Calculated properties

- ZnSnO3 in R32: PBE+D3 directionally averaged hole effective mass (harmonic mean) 1.768 m₀
- trigonal RuIr₃Ni₂Si₃ in P3m1, ε_[0001] = -3%, uniaxial: r2SCAN density of states N(E) averaged over approximately EF ± 0.2 eV 0.660 states/eV per atom
- rock-salt barium sulfide: PET-OMat-S (machine-learned potential) average volume per atom 33.7 Å3/atom [measured: volume 32.58 Å³/atom (diffraction)]
- Mo₂S₃Se, atomically thin sheet: PBEsol (remark: doubtful) ionization energy 5.97 eV
- SbAlP2 in P-4m2: LDA density of states N(E) averaged over approximately EF ± 0.2 eV 0.377 states/eV per atom, average Fermi velocity 5.124 10⁵ m/s
- In5P4As in I-4, at 6 GPa: PBE volume change -8.084 %
- monoclinic HfSSe in P2₁/m, ε_[001] = +0.8%, uniaxial: PBE+D3(BJ) average volume per atom 23.1 Å3/atom
- MnPtNi6 in Fm-3m, -1.2% biaxial strain in the (111) plane: PBEsol average volume per atom 11.1 Å3/atom
- tetragonal Hf₂TiMoN₄ in P4mm: r2SCAN average volume per atom 10.8 Å3/atom
- orthorhombic FeNiB₂ in Amm2, ε_[010] = +1%, uniaxial: vdW-DF-C09 density of states N(E) averaged over approximately EF ± 0.2 eV 0.464 states/eV per atom, average Fermi velocity 2.952 10⁵ m/s, spin polarization near EF 4.12 %, maximum local spin moment 0.908 Bohr magnetons
- monoclinic Nb₂TiWO₈ in Cm: r2SCAN density of states N(E) averaged over approximately EF ± 0.4 eV 0.330 states/eV per atom
- AgBiCl4, sheet: RPBE ionization energy 6.65 eV